RuIn3 (space group P42/mnm), +2.4% biaxial strain in the (001) plane by DFT (PBE) => computed min. direct gap 0.616 eV
calcium titanium oxide (space group #221) by hybrid DFT (HSE06) => computed min. direct gap 3.832 eV [lab value: CaTiO3 (orthorhombic perovskite, Pnma): smallest direct gap 3.5 eV (Gamma-Gamma, approximate)]
BaSc2ZrO6 (space group P4/mmm) by DFT (PBEsol) => computed min. direct gap 1.330 eV
In1 Sb1 Te3 (space group #8) by PBE0 => computed min. direct gap 1.712 eV
Ge1 Hf5 N8 (space group #166) by rSCAN => computed min. direct gap 1.149 eV
Ga1 In1 O3 (space group #161) by DFT (LDA) => computed min. direct gap 1.741 eV [lab value: Ga1 In1 O3 (β-Ga2O3 type, C2/m): band gap 3.3 eV (approximate)]
h-boron nitride, -1.6% strain applied along the [1-100] axis by DFT (r2SCAN) (remark: doubtful: the cell may not be fully relaxed) => computed min. direct gap 4.201 eV [lab value: BN (hexagonal (layered), P63/mmc): smallest direct gap 6.42 eV (film, 300 K, photocurrent excitation spectroscopy)]
HfSn3S7Se (space group P3m1), at 4.5 GPa by HSE06@PBE => computed min. direct gap 1.827 eV